Computed values

According to MACE-MPA-0 (machine-learned potential), Ni3Sn in Pmmn has a ΔH_f of -0.17 eV/atom. In experiments on Ni3Sn (P63/mmc), the formation enthalpy is -0.243 eV per atom.

At the DFT (LDA) level, HfTiSe4 in C2/m (remark: doubtful: it includes the strain energy of another functional's geometry) shows a ΔH_f of -1.22 eV/atom.

At the revPBE+D3(BJ) level, In₃AlP₄ in I4̄2m (remark: doubtful: it includes the strain energy of another functional's geometry) shows a ΔH_f of -0.23 eV/atom.

According to PET-OMat-S (machine-learned potential), HfZrN2 in P2/m has a ΔH_f of -1.82 eV/atom.

At the DFT-PBE level, Na₃TlTe₃ in Pm3̄m shows a ΔH_f of -0.51 eV/atom.

According to LAK, a freestanding sheet of HfSnS₂Se₂ in Pm (1L nanosheet) (remark: doubtful: it includes the strain energy of another functional's geometry) has a ΔH_f of -0.95 eV/atom.

According to LAK, half-Heusler YPtSb (remark: doubtful: it includes the strain energy of another functional's geometry) has a ΔH_f of -1.32 eV/atom.

At the PET-OMAD-S+D3(BJ) (machine-learned potential) level, a freestanding sheet of HfSn₂S₅Se in Cm (1L nanosheet) shows a ΔH_f of -0.75 eV/atom.